When MgSiAsP (#24) is calculated with r2SCAN, the volume is 22.1 Å³ per atom.
We ran r2SCAN+D3(BJ) on ZrP2O6F2 (P-3m1) (+2% biaxial strain in the (0001) plane) (remark: without LO-TO splitting) and found that its highest zone-center phonon is 1129 cm⁻¹.
When SrPdSb (#63) is calculated with HSE06, the calculated band gap is 0.00 eV.
We ran HSE06 on ZrO2 (#29) ((010) biaxial strain, ε = -1%) and found that its calculated band gap is 5.52 eV. Experiment gives ZrO2 (phase not stated) a band gap of 5.8 eV (gate oxide).
When Sr2PbO4 (#11) is calculated with PBEsol, the formation energy is -1.93 eV per atom. When Sr2PbO4 (Pbam) is measured, the formation enthalpy is -1565 kJ/mol (powder, 298.15 K, isoperibol solution calorimetry in 6M HCl).
We ran PET-OMAD-S (machine-learned potential) on Ca2Ag (#139) and found that its lowest optical phonon at the zone centre (negative if imaginary) is 108.9 cm⁻¹.
We ran PBEsol on HfPtSn2S8 (#12) and found that its shear modulus (Hill average) is 26.63 GPa, its Young's modulus (Hill average) is 65.66 GPa, its Poisson's ratio (Hill average) is 0.233, its longitudinal speed of sound in a polycrystal is 3.757 km/s and its transverse speed of sound in a polycrystal is 2.217 km/s.
We ran SevenNet-l3i5 (machine-learned potential) on D022 VNi3 (I4/mmm) and found that its formation energy is -0.26 eV per atom.